Calculated properties

Task: estimate the SevenNet-l3i5 (machine-learned potential) result for tetragonal lanthanum ruthenium silicide (LaRu2Si2) [No. 139].
Answer: V/N 17.9 Å³/atom

Task: estimate the PET-OMat-S (machine-learned potential) result for hexagonal ThCoAu intermetallic [No. 194].
Answer: ω_max(Γ) of the simulation cell 194.7 1/cm

Q: What does DFT-r2SCAN give for the (11-20) surface plane of trigonal GeC5 [No. 156] (6.9 Å film)?
A: The work function φ is 5.16 eV.

Task: estimate the DFT-PBEsol result for orthorhombic ordered Zr0.5Ti0.5SeS [No. 65].
Answer: crystal density 4.505 g/cc, mean distance to the closest neighbouring atom 2.484 Å, unit-cell parameter a 8.386 Å, unit cell dimension b 8.999 Å, unit-cell edge length c 3.528 Å and S–neighbour distance averaged over the 3 closest atoms 2.451 Å

Task: estimate the PET-OMat-S (machine-learned potential) result for In2Al4AsP5 [P3m1].
Answer: vt (polycrystal) 3.387 km s⁻¹ and θD from elastic constants 394.1 K

Q: What does SevenNet-0 (machine-learned potential) give for a neutral Cu interstitial defect (Cu_i) in TlInS2-II (28-atom cell, from the pure elements)?
A: The formation energy E_f is 0.35 eV.

Q: What does DFT-PBEsol give for the (10-10) surface plane of rhombohedral Zr2CN [No. 166] (3.8 Å film)?
A: The electronic density of states near the Fermi level (within about 0.2 eV) is 0.386 states/eV per atom.

As measured, ZnRh2O4 (Fd-3m) has a volume of 11.12 Å³/atom (diffraction).
Task: estimate the DFT-PBEsol result for ZnRh2O4 spinel.
Answer: V/N 11.0 Å³/atom

Task: estimate the DFT-PBEsol result for the (010) surface plane of monoclinic CuGaSSe [No. 9] (11.5 Å film).
Answer: E_vac − E_VBM 5.26 eV

Task: estimate the rev-vdW-DF2 result for a neutral vacant N site (Va_N) (site 2 of 2) in hexagonal BN [No. 187] (48-atom cell) (remark: doubtful: the moment doesn't fit the electron count, so bands are partly filled on this k-mesh).
Answer: net spin magnetisation per cell 0.777 μ_B and maximum spin magnetic moment on a single atom 0.076 μ_B

Task: estimate the DFT-PBE result for cubic cesium lithium indium bromide (Cs2LiInBr6) [No. 225].
Answer: unit-cell parameter a 11.08 Å

Q: What does PET-OMat-S (machine-learned potential) give for a neutral Se-on-S antisite in ZrSSe [P-6m2] (24-atom cell, from the pure elements) (remark: doubtful: it includes the strain energy of another functional's geometry)?
A: The formation energy E_f is 0.33 eV.

Task: estimate the DFT-PBE result for the (110) surface plane of tetragonal ordered Hf0.5Ti0.5N [No. 123] (4.3 Å film) (remark: doubtful: it includes the strain energy of another functional's geometry).
Answer: E_surf 1.37 J m-2

Q: What does DFT-PBEsol give for P substituting for C (P_C) (site 2 of 3) in monoclinic molybdenum carbide (Mo6C5) [No. 12] (1 in 15)?
A: The electronic density of states near the Fermi level (within about 0.4 eV) is 0.581 states/eV per atom.

Task: estimate the SCAN result for a neutral P antisite on the As site (P_As) (site 1 of 2) in orthorhombic ordered AlP0.25As0.75 [No. 25] (32-atom cell, from the pure elements) (remark: doubtful: it includes the strain energy of another functional's geometry).
Answer: formation energy E_f -0.27 eV

Task: estimate the DFT-r2SCAN result for N substituting for O (site 3 of 6) in Pb3ZrTi2O9 [Pmm2] (1 in 18) (remark: doubtful).
Answer: net spin magnetisation per cell 1 μ_B and maximum spin magnetic moment on a single atom 0.510 μ_B

Q: What does r²SCAN+D3(BJ) give for monoclinic ordered W0.5Mo0.5Te2 [No. 8]?
A: The mean interlayer distance is 7.083 Å.

Q: What does DFT-PBEsol give for a (11-20) thin film of gallium aluminum arsenide (Ga2AlAs3) (about 8 Å thick ({110} on the underlying cubic axes))?
A: The E_vac − E_VBM is 5.14 eV.

Task: estimate the HSEsol result for 2H-CuAlO2 [No. 194] (under -2.4% of biaxial strain in the (0001) plane).
Answer: calculated largest gap near EF 3.408 eV and calculated HOMO-LUMO energy gap ΔEHL 3.408 eV

Q: What does r²SCAN+D4 give for As substituting for Te in a sheet of CuTe (1 in 16) (remark: doubtful)?
A: The work function φ is 4.71 eV.

Q: What does DFT-PBE give for a neutral H interstitial defect (H_i) in CuAu-ordered GaP0.5As0.5 (under +1% of biaxial strain in the (001) plane, 32-atom cell, from the pure elements)?
A: The formation energy E_f is 1.66 eV.

Q: What does DFT-PBEsol give for a (110) thin film of WGeSi (about 9 Å thick)?
A: The work function φ is 4.47 eV.

Task: estimate the MACE-MPA-0 (machine-learned potential) result for a neutral Al vacancy (6-fold site) in YScAlN3 [Pm] (24-atom cell, from the pure elements).
Answer: formation energy E_f 6.75 eV

Q: What does SevenNet-l3i5 (machine-learned potential) give for orthorhombic magnesium titanium tin oxide (MgTiSnO5) [No. 36]?
A: The formation energy is -2.41 eV/atom.

Q: What does DFT-PBE give for a neutral Mg self-interstitial (Mg_i) in rhombohedral magnesium cadmium zinc oxide (Mg2CdZn3O6) [No. 146] (24-atom cell, from the pure elements) (remark: doubtful: it includes the strain energy of another functional's geometry)?
A: The formation energy E_f is 1.56 eV.

Task: estimate the DFT-PBEsol result for a freestanding sheet of ordered InSbTe2.5Se0.5 (remark: doubtful).
Answer: electron affinity 4.95 eV

Q: What does HSE06@PBE give for orthorhombic Li2Sr2CTe [No. 31]?
A: The calculated largest gap near EF is 1.190 eV and the calculated HOMO-LUMO energy gap ΔEHL is 1.190 eV.

Task: estimate the TPSS result for Sc9B3InSn2 [P-3m1] (remark: doubtful: it includes the strain energy of another functional's geometry).
Answer: E_mix (ref. Sc3BIn and Sc3BSn, both Pm-3m) -5.362 meV per atom

Task: estimate the DFT (LDA) result for the (111) surface of Mo [Im-3m] (5.4 Å film).
Answer: electronic density of states near the Fermi level (within about 0.2 eV) 1.274 states/eV per atom

Q: What does DFT-PBEsol give for a neutral vacant C site (Va_C) (next to 1 Si and 3 W) in trigonal WSiC2 [No. 156] (32-atom cell, from the pure elements)?
A: The formation energy E_f is 0.69 eV.

Q: What does MACE-MPA-0 (machine-learned potential) give for Pb2LaPO6 [Fm-3m]?
A: The formation energy is -2.09 eV/atom.

Q: What does PW91+SOC give for the (110) surface plane of B2 PtAl [No. 221] (17.3 Å film)?
A: The electronic density of states near the Fermi level (within about 0.2 eV) is 0.376 states/eV per atom.